Simulation summary

compound & symmetry & case & method & remark & result & measured \\
\hline
N2 S1 Te2 Y4 & C2/m, #12 & (1 1 0) slab, d_slab = 11.1 Å & DFT (r2SCAN) & - & ionization energy 4.98 eV & - \\
Al1 Nb2 Pt1 W4 & Pm, #6 & - & PET-OMat-S (machine-learned potential) & - & transverse wave speed cT in a polycrystalline solid 2.610 km s⁻¹; elastic Debye temperature θD 342.1 K & - \\
Al3 Co2 & I4/mmm, #139 & - & DFT-PBEsol & - & electronic density of states near the Fermi level (within about 0.4 eV) 0.445 states/eV per atom; spin polarization around the Fermi energy 1.47 %; max. atomic spin moment ms 0.571 μ_B & - \\
Nb1 Pd1 & C2/m, #12 & - & PET-MAD-S 1.6 (machine-learned potential) & - & bulk modulus 178 GPa & - \\
MgY6Ru5 & C2/m & Ag substituting for Ru (site 3 of 3), 1 in 10 & DFT (r2SCAN) & - & substitutional energy -0.30 eV & - \\
N3 W1 Y1 & Pm, #6 & Si-on-N substitution (Si(N)) (site 2 of 3), 1-in-21 replacement & r²SCAN+D3(BJ) & doubtful: it includes the strain energy of another functional's geometry & substitutional energy 3.07 eV & - \\
Br4 Cl2 Cs2 Ru1 & I4/mmm, #139 & neutral Cl on the Br site (Cl(Br)), 36-atom cell, μi = μi(pure element) & DFT (r2SCAN) & - & formation energy E_f -0.31 eV & - \\
La2 P1 Pd6 & R-3m, #166 & - & rev-vdW-DF2 & doubtful: it includes the strain energy of another functional's geometry & formation energy -0.86 eV/atom & - \\
In2 O5 Sr2 & C2/m, #12 & (1 0 0) slab, d_slab = 4.8 Å & r²SCAN+rVV10 & - & E_surf 0.80 J/m^2 & - \\
TaNb2Ge2 & P4/mbm & (100) surface, 6.8 Å film & PET-MAD-S 1.6 (machine-learned potential) & - & E_surf 2.34 J/m^2 & - \\
Rh2In2Sn & P4/mbm & (100) surface, 10.6 Å film & DFT (r2SCAN) & - & average nearest-neighbor distance 2.643 Å; vertical distance between the film's topmost and bottommost nuclei 9.071 Å; shortest nearest-neighbor distance 2.571 Å & - \\
Ag3 Na1 S2 & Fd-3m, #227 & neutral Ag monovacancy (V(Ag)), 24-atom supercell & hybrid DFT (HSE06) & doubtful: a missing or small moment may come from starting with too little spin, or none & calculated max. energy gap near EF 1.846 eV; calculated energy gap between occupied and unoccupied states 0.000 eV & - \\
V4In2CN & P-3m1 & P substituting for C, 1 in 4 & SOGGA & - & electronic density of states near the Fermi level (within about 0.4 eV) 0.798 states/eV per atom & - \\
HfTiTe4 & Imma & Sc substituting for Hf, 1 in 4 & PET-OMat-S (machine-learned potential) & - & substitutional energy -0.65 eV & - \\
Co2 In1 La10 Sn1 & I4/mmm, #139 & - & DFT (r2SCAN) & - & electronic density of states near the Fermi level (within about 0.4 eV) 1.109 states/eV per atom & - \\
BaAlAs2O8 & P-3m1 & - & DFT (r2SCAN) & doubtful: two programs disagree under PBEsol & mean interatomic distance between arsenic and its 4 nearest neighbouring atoms 1.675 Å & - \\
In2S3 & R-3c & - & hybrid DFT (HSE06) & - & calculated max. energy gap near EF 1.435 eV; calculated energy gap between occupied and unoccupied states 1.435 eV & In2S3 (beta, tetragonal, I41/amd): band gap = 2.0 eV (single crystal, optical absorption) \\
Ag1 Ni2 Ti2 & P4/mbm, #127 & Ta-on-Ti substitution (Ta(Ti)), 1-in-12 replacement & DFT-PBEsol & - & electronic density of states near the Fermi level (within about 0.4 eV) 0.845 states/eV per atom & - \\
Co1 Ni2 W1 & I4/mmm, #139 & (1 0 0) slab, d_slab = 5.2 Å & DFT (r2SCAN) & - & net spin moment 0.41 μ_B/atom & - \\
Au1 Br3 Rb4 & Cmmm, #65 & neutral Br monovacancy (V(Br)) (site 1 of 2), 32-atom supercell & DFT (LDA) & doubtful & net spin magnetisation per cell 0.044 μ_B; max. atomic spin moment ms 0.006 μ_B & - \\
Ga4 Mn1 & R-3m, #166 & Ti-on-Ga substitution (Ti(Ga)), 1-in-24 replacement & DFT (r2SCAN) & - & electronic density of states near the Fermi level (within about 0.4 eV) 0.299 states/eV per atom; spin polarization around the Fermi energy 5.54 %; net spin magnetisation per cell 1.911 μ_B; max. atomic spin moment ms 2.097 μ_B & - \\
Ga3 In1 Mg4 Sr2 & P-4m2, #115 & - & DFT-PBEsol & - & electronic density of states near the Fermi level (within about 0.4 eV) 0.516 states/eV per atom & - \\
Na1 O5 P1 Te1 & P-1, #2 & - & r²SCAN-L & - & median energy of optical transitions 8.471 eV & - \\
Ba1 Pd2 Sb2 & P4/nmm, #129 & (1 0 0) slab, d_slab = 9.4 Å & optB86b-vdW & - & workfunction 3.91 eV & - \\